DFT results

| compound | symmetry | case | functional | remark | net magnetization [μB per atom] | experiment |
|---|---|---|---|---|---|---|
| Heusler Co$_2$FeGa | - | - | r2SCAN meta-GGA | - | 1.29 | saturation moment per atom 1.292 μB |
| Ni$_3$Cu$_2$SnO$_8$ | P6$_3$mc | - | r2SCAN meta-GGA | - | 0.14 | - |
| NbMoO$_5$ | Amm2 | - | DFT (PBE) | doubtful | 0.09 | - |
| SnV3Ge4 | P-43m | on the lattice of SnSi3Ge4 | PBE+rVV10L | - | 0.35 | - |
| TiVO$_4$ | Cmmm | +2% equibiaxial strain in (001) | DFT-LDA | - | 0.16 | - |
| CsNa7Co2O6 | C2/m | - | r2SCAN meta-GGA | - | 0.00 | - |
| RuPBr | P$\bar{6}$m2 | - | HSE03 | - | 0.62 | - |
| manganese diboride (MnB$_2$) | P6/mmm | -3.6% equibiaxial strain in (11$\bar{2}$0) | r2SCAN meta-GGA | not the ground state | 0.76 | unstrained MnB2 (AlB2 type, P6/mmm): saturation moment per atom 0.0633 μB |
| HfVTi$_2$O$_8$ | Cmm2 | -0.5% equibiaxial strain in (100) | LAK | - | 0.08 | - |
| Mn$_2$ZrTiO$_6$ | R3 | +3.6% (0001) biaxial strain, out-of-plane dimension fixed | DFT (PBEsol) | not the ground state | 1.00 | - |
| BiFe2O6Ti | #146 | uniaxial [0001] strain of -2.4% | LAK | - | 0.01 | - |
| VHfS$_4$ | P2/m | - | HSEsol | - | 0.17 | - |
| vanadium diselenide (VSe$_2$) | P$\bar{3}$m1 | - | PBE+D3(BJ) | not the ground state; doubtful | 0.17 | - |
| MgHfFe$_2$Pt$_2$ | Imm2 | +2% equibiaxial strain in (001) | DFT (PBE) | - | 0.82 | - |
| TiCo$_2$Ni | P4/mmm | -1.6% equibiaxial strain in (100) | r2SCAN meta-GGA | doubtful | 0.45 | - |
| CdCl2-type manganese(II) chloride | - | - | PBE+U | not the ground state | 1.67 | - |